formula, space group, case, theory, remark, computed band gap [eV], observed
SnPb3SeTe3, "R3m, no. 160", -, hybrid DFT (HSE06), -, 0.65, -
Cs4Au2SbAs, "Amm2, no. 38", -, DFT (r2SCAN), -, 1.23, -
Ti2RhN, "R-3m, no. 166", -, DFT (r2SCAN), -, 0.00, -
CsAu3S2, P-3m1, -, r²SCAN50, -, 5.50, -
Ba2AsCl, "P4/mmm, no. 123", -, hybrid DFT (HSE06), -, 0.40, -
Ga4B3P7, "R3m, no. 160", -, AM05, -, 0.61, -
ZrPt2Se5Te, "Cm, no. 8", -, r²SCAN+D3(BJ), -, 0.57, -
HfW2TiO8, Cmmm, on the lattice of HfZr2TiO8, PBEsol+DMFT, -, 0.00, -
GdPd2In, "Fm-3m, no. 225", "+2% biaxial strain parallel to (001), zero out-of-plane strain", PBEsol+U+SOC, -, 0.00, -
titanium(IV) oxide(B), -, -, DFT-LDA, -, 2.78, "band gap = 3.0 eV (TiO2 (B), n-type)"
Sn2CAs4, Aea2, -, LAK, doubtful: the gap is so narrow that the bands may be crossed or inverted, 0.11, -
MgY2Cd, "P4mm, no. 99", -, AM05, -, 0.00, -
WPtCu, P4/nmm, +1% biaxial strain in the (110) plane, hybrid DFT (HSE06), -, 0.00, -
rock-salt BaO, Fm-3m, +2.4% biaxial strain in the (001) plane, DSH, -, 4.55, unstrained BaO (Fm-3m): band gap = 4.2 eV (single crystal)
PbHgSeTe, "Cm, no. 8", -, WC, -, 0.18, -
Li2PbSe2, "P-3m1, no. 164", -, hybrid DFT (HSE06), -, 2.18, -
Pb2CaSnTe4, P2/m, -, LDA (VWN), -, 0.49, -
RbBaSb, "P6_3/mmc, no. 194", -, hybrid DFT (HSE06), -, 0.90, -
Ga2TeS, P63mc, +1.6% biaxial strain in the (0001) plane, DSH, -, 1.75, -
Mg2SeTe, "R3m, no. 160", under biaxial strain of -3.6% in the (0001) plane, HSE12, -, 2.70, -
spinel nickel orthogermanate, -, under biaxial strain of +1% in the (001) plane, hybrid DFT (HSE06), -, 3.71, -
BaSr3Cl8, "Pm-3m, no. 221", -, r²SCAN50, -, 9.32, -
Ti2Al3, "Fdd2, no. 43", -, DFT-LDA, -, 0.00, -
Hf2Ti3Ir, "R-3m, no. 166", -, hybrid DFT (HSE06), -, 0.00, -
GaAl2P3, Cmc21, -, hybrid DFT (HSE06), -, 2.50, -
AgSeO3, "P2_1/m, no. 11", "+4.5% biaxial strain parallel to (001), zero out-of-plane strain", TM, -, 1.00, -
columbium, -, "+1.5% strain along the [001] axis, no transverse cell relaxation", BLYP, -, 0.00, "unstrained Nb (Im-3m): band gap = 0 eV (a metal, no gap)"
LiNbO3-type magnesium titanium trioxide, -, -, evGW0@r²SCAN, -, 6.06, "MgTiO3 (geikielite, R-3): band gap = 3.7 eV"
InGaPAs, "P3m1, no. 156", under biaxial strain of -0.8% in the (10-10) plane, hybrid DFT (HSE06), -, 0.83, -
Cu3Sn, P63/mmc, +2.25% shear strain between [1-100] and [11-20], hybrid DFT (HSE06), -, 0.00, "unstrained Cu3Sn (Cmcm): band gap = 0 eV (metallic, no gap)"
Mg2GaBiO6, "R3, no. 146", under biaxial strain of -1.5% in the (10-10) plane, GW (G₀W₀@HSE06), -, 3.57, -
Ca2Rh3Mg, "R-3m, no. 166", -, rev-vdW-DF2, -, 0.00, -